Calculations on Sc2SiGe (Amm2, #38) (+1.12% shear deformation between [010] and [001]) with HSE06 yield a calculated energy gap of 0.00 eV. Calculations on TiNiGa (P-62m, #189) with r2SCAN yield a density ρ of 7.154 g/cm3, a ⟨dNN⟩ of 2.482 Å, a lattice parameter along the a axis of 6.702 Å, a c lattice constant of 3.156 Å and an avg. NN distance at the Ti site (11 neighbors) of 2.710 Å. Experiment gives it a = 6.798, c = 3.167 Å (diffraction). With r²SCAN+rVV10, we obtain for Ge2BiNbO6 (R3) a volume per atom of 15.8 Å^3/atom. Calculations on Sc2InY2N5 (C2/m, #12) with HSE06 yield a calculated minimum direct energy gap of 2.168 eV and a hole conductivity effective mass (directional harmonic mean) of 0.574 m_0.